Calculated properties

r2SCAN meta-GGA predicts that Cs6VF12 in R-3 has a crystal density of 3.33 g/cm³, a formation energy ΔE_cp relative to the most competing phases of 58 meV per atom, a cohesive energy of the solid of 3.80 eV per atom and a density of states at the Fermi energy of 0.42 per eV per atom.

Meep, on r2SCAN predicts that Sc6Mg3O in R-3m has a WGP ER (λ = 193 nm) of 10.0 dB and a pass-axis transmittance of the wire grid at 193 nm of 25 %.

r2SCAN+rVV10 gives SbS2 in C2/m an incompressibility of 32 GPa.

r2SCAN+rVV10 gives BiAs in R3m a crystal density of 8.46 g/cm³, a formation energy ΔE_cp relative to the most competing phases of -46 meV per atom, a cohesive energy of the solid of 2.85 eV per atom and a density of states at the Fermi energy of 0.02 per eV per atom.

r2SCAN meta-GGA predicts that La2CrO6 in C2/c has a crystal density of 5.51 g/cm³, a formation energy ΔE_cp relative to the most competing phases of -91 meV per atom and a cohesive energy of the solid of 6.19 eV per atom.

r2SCAN meta-GGA gives AgCdTe4 in P2_1/c an incompressibility of 44 GPa.

G₀W₀@r2SCAN, with spin-orbit coupling where it matters, averaged at 300 K, over all directions gives Ti3Sn7O20 in Cmmm an average electron effective mass m_e* from G0W0 of 1.904 m_e.

r2SCAN meta-GGA predicts that MoFeSi in Pnma has a maximum local moment m_max of 2.43 Bohr magnetons, a μ_0M of 0.00 T, a magnitude of the spin polarisation P at the Fermi energy of 0.00 % and an E(lowest non-FM order) − E(FM) of -31 meV per magnetic atom.

r2SCAN+U predicts that Mg2CrO4 in Fd-3m has a crystal density of 3.84 g/cm³ and a formation energy ΔE_cp relative to the most competing phases of 80 meV per atom.

r2SCAN meta-GGA predicts that a BaAu4Al4(130) slab in I4/m has a γ_surf of 0.99 J m⁻².

DFT (PBEsol) gives La3Hg13 in Amm2 (wavelength: 350, thickness: 10) a lowest plasma energy E_p over electric-field directions of 3.06 eV, a principal plasma energy ratio ħω_p,mid/ħω_p,max of 0.92, a reflectance at 350 nm of 57 %, a −Re(ε)/Im(ε) at a wavelength of 350 nm of 0.66, a L* of 82 and a redness (a*) of 3.

r2SCAN meta-GGA gives MgSn in P4/mmm a formation enthalpy of -0.08 eV per atom.

r2SCAN+U gives GaV3O9 in C2/m a modulus of elasticity in shear of 50 GPa and an E of 129 GPa.

r2SCAN+U gives a CaMnSi2O6(010) slab in C2/c a γ_surf of 0.96 J m⁻².

r2SCAN meta-GGA gives LiTi4N4 in I4/m a crystal density of 4.46 g/cm³, a formation energy ΔE_cp relative to the most competing phases of 54 meV per atom, a cohesive energy of the solid of 6.06 eV per atom and a density of states at the Fermi energy of 0.35 per eV per atom.

r2SCAN meta-GGA predicts that a Zr6N(0001) slab in P-31m has a work function of 4.27 eV.

r2SCAN meta-GGA predicts that Tl2SnO3 in Pnma has an incompressibility of 45 GPa.

HSE06 hybrid DFT gives β-Li2TiO3 (temperature: 300) a lattice thermal conductivity along the c axis at 300 K (BTE, HSE06) of 2.05 W/(m K). In the lab, it shows a thermal conductivity of 3 W/(m K) (polycrystal, 300 K, laser flash diffusivity and heat capacity).

r2SCAN, intrinsic part, bands filled at 300 K predicts that ScTa5C5 in C2/m has a r2SCAN spin Hall conductivity with spin polarization parallel to the spin current of 273 ħ/e S/cm and an intrinsic spin Hall conductivity calculated with r²SCAN of -558 ħ/e S/cm.

r2SCAN meta-GGA gives Ti2Cu in I4/mmm a net spin moment of 0.00 μB/atom.

HSE06 hybrid DFT predicts that Sn5Te6 in R-3m has a formation enthalpy of -0.24 eV per atom.

HSE06 hybrid DFT gives SrAlTaO5 in C2/c a net spin moment of 0.00 μB/atom.

Kwant, on bands from HSE06 with spin-orbit coupling gives LiCuIn2Se4 in I-4 a tunnel diode peak current density J_P of 3.34 log₁₀ of A/cm², a zero-bias tunneling resistance of -4.9 log₁₀ of Ω cm² and a tunnelling current at a reverse bias of 0.3 V of 5 log₁₀ of A/cm².

HSE06 hybrid DFT gives GaSbO4 in P21/c a calculated E_gap of 3.10 eV.